Computed values

Task: estimate the r²SCAN+rVV10 result for MnIrTe4 in P2/m.
Answer: mean atomic volume 25.4 Å³/atom

Q: What does r²SCAN+D3(BJ) give for PtSeTe in P-3m1 (-2.25% uniaxial strain along [1-100], other dimensions held)?
A: The computed band-gap energy is 0.00 eV.

Task: estimate the DFT-r2SCAN result for Y3LaO6 in R3.
Answer: low-frequency dielectric constant 17.2

Task: estimate the DFT-PBEsol result for Ga2AgPd2Y in P-3m1.
Answer: B_0 113 GPa

Task: estimate the DFT-HSE06 result for Sr2Se3 in I4_1md (at 4 GPa).
Answer: computed band-gap energy 1.11 eV

Q: What does DFT-PBEsol give for SnPbGe2 in P3m1?
A: The B_0 is 47 GPa.

Task: estimate the SevenNet-0 (machine-learned potential) result for Rh2Hf2AsP in P-4m2 (remark: without LO-TO splitting).
Answer: top zone-centre optical mode 205 cm^-1

Q: What does DFT-PBEsol give for PdTi2B2 in Cmmm?
A: The density of states N(E) averaged over approximately E_F ± 0.2 eV is 0.542 states/eV per atom, the Hill shear modulus is 141.0 GPa, the E_VRH is 347.3 GPa, the polycrystalline Poisson's ratio ν (Hill average) is 0.232, the polycrystalline longitudinal sound velocity is 7.766 km s⁻¹ and the isotropic aggregate V_S is 4.589 km s⁻¹.

Task: estimate the DFT-r2SCAN result for Cr4TaTi in F-43m.
Answer: a 6.856 Å, ρ_calc 9.004 g/cm3 and average nearest-neighbor distance 2.563 Å

Task: estimate the r²SCAN0+SOC result for AsF3 in Pna2_1 (at 3 GPa).
Answer: computed band-gap energy 7.62 eV

Q: What does rVV10 give for Pd3TeS3Se2 in Cm?
A: The B_0 is 63 GPa.

Task: estimate the DFT-PBEsol result for CdGeN2 in I-4m2.
Answer: formation energy 0.77 eV per atom

Task: estimate the GFN1-xTB (tight binding) result for SnPb3SeTe3 in P4/mmm (+3% biaxial strain in the (001) plane).
Answer: lowest Γ-point phonon frequency excluding acoustic modes (imaginary reported as negative) -116.7 cm^-1

Q: What does r²SCAN+D3(BJ) give for Y4PSbBi2 in P2/m?
A: The mean atomic volume is 28.4 Å³/atom.

Q: What does HSEsol give for AlGa2P2N in Cm?
A: The computed smallest direct gap is 1.290 eV.

Q: What does PET-MAD-S 1.6 (machine-learned potential) give for Ir2CaBaN2 in P-4m2?
A: The B_0 is 114 GPa.

Q: What does WC give for KScF4 in P4/mmm?
A: The formation energy is -3.51 eV per atom.

Q: What does PET-OMat-S (machine-learned potential) give for Al4InN2As3 in R3m (on the lattice of InAl4N2P3)?
A: The lowest Γ-point phonon frequency excluding acoustic modes (imaginary reported as negative) is 29.15 cm^-1.

Q: What does DFT (LDA) give for Al2TiMo in P4/mmm?
A: The density of states N(E) averaged over approximately E_F ± 0.2 eV is 0.622 states/eV per atom and the mean Fermi velocity ⟨v_F⟩ is 3.863 10⁵ m/s.

Q: What does DFT-r2SCAN give for BiTlS2 in R-3m (at 0.5 GPa) (remark: doubtful)?
A: The direction-averaged optical dielectric constant is 12.74, the Tr(κ_L)/3 at room temperature is 1.150 W/m-K, the in-plane (⊥ c) lattice thermal conductivity at room temperature is 1.279 W/m-K, the c-axis component of the lattice thermal conductivity tensor at room temperature is 0.892 W/m-K, the average lattice thermal conductivity of the isotopically pure crystal at room temperature is 1.151 W/m-K and the n_avg (long-wavelength limit, mean over directions) is 3.570.
Experimentally, BiTlS2 (R-3m) at ambient pressure has a thermal conductivity of 0.875 W/(m K) (300 K).

Task: estimate the mBEEF result for Co3Ir3CrV in P-6m2 (remark: doubtful).
Answer: density of states N(E) averaged over approximately E_F ± 0.2 eV 0.692 states/eV per atom, spin polarization near E_F -43.04 % and maximum spin magnetic moment on a single atom 2.701 μB

Q: What does rVV10 give for TiHf2Se3Te3 in P3m1 (+3% uniaxial strain along [11-20])?
A: The density of states N(E) averaged over approximately E_F ± 0.2 eV is 0.288 states/eV per atom, the E_strained − E_unstrained is 5.856 meV/atom and the uniaxial stress σ (positive in tension) is 2.266 GPa.

Task: estimate the PBEsol+D3 result for Au2BeGeO4 in I-4.
Answer: computed band-gap energy 0.00 eV

Q: What does M11 give for Al2Ge2O7 in C2/m?
A: The computed band-gap energy is 11.85 eV.

Q: What does DFT-PBEsol give for AlNi2Ca in R-3m?
A: The formation energy is -0.35 eV per atom.

Task: estimate the LC-ωPBE result for Na2ThAs2 in P-3m1 (+1.2% biaxial strain in the (11-20) plane).
Answer: computed band-gap energy 5.94 eV

Q: What does DFT-r2SCAN give for HfSe in P6_3/mmc?
A: The mean atomic volume is 19.2 Å³/atom.

Q: What does HSEsol+SOC give for CaCu2AlS4 in I-42m (on the lattice of CaAg2AlS4)?
A: The computed band-gap energy is 0.00 eV.

Task: estimate the DFT-r2SCAN result for TiRhNiCu in Pmmm (on the lattice of HfRhNiCu).
Answer: average nearest-neighbor distance 2.647 Å and mean distance between the titanium site and the 12 closest atoms 2.697 Å

Q: What does MACE-MPA-0 (machine-learned potential) give for TlAlS2 in C2/c (remark: doubtful: it relaxed to a cell whose proportions differ from the given one's by over 8%)?
A: The formation energy is -0.89 eV per atom.

Q: What does HSE06+D3 give for LuScTe2BrCl in Pmm2?
A: The longest Lu bond length in the first coordination shell is 3.005 Å.

Task: estimate the DFT-r2SCAN result for Cs2PbBrI3 in Immm (-0.8% biaxial strain in the (001) plane).
Answer: E_strained − E_unstrained 0.722 meV/atom and average in-plane stress (tensile positive) -0.286 GPa